Computed values

1. monoclinic Mg2ZnCdW4O16 in C2, monoclinic: PBE hole effective mass (harmonic mean over directions) 2.264 m₀
2. MgCd2Zn3O6, thin film exposing the (10-10) face, about 10 Å thick ({11-20} on the underlying hexagonal axes): HSE06@PBE calculated lowest direct bandgap 2.610 eV
3. triclinic Li4SnGe3N4O4 in P1, triclinic: HSE06@PBE calculated E_g 4.2 eV
4. alpha-NaFeO2-type potassium bismuth sulfide (10-10), 4.8 Å film: PBE+D3 calculated E_g 0.5 eV [observed: bulk KBiS2 (R-3m): band gap = 1.55 eV (powder, diffuse reflectance)]